DFT results

OsBe3B2 (space group R3m) by r2SCAN => magnetization M 0.00 μB per atom
Sr2AlUO6 (space group P21/c) by r2SCAN => volume per atom 13.1 Å^3/atom
BaZrN2 (space group R-3m), no spin by r2SCAN => formation energy -1.34 eV/atom
Ag3BO3-II by r2SCAN => volume per atom 14.4 Å^3/atom; vs observed: Ag3BO3 (R32): volume 13.59 Å³/atom (diffraction)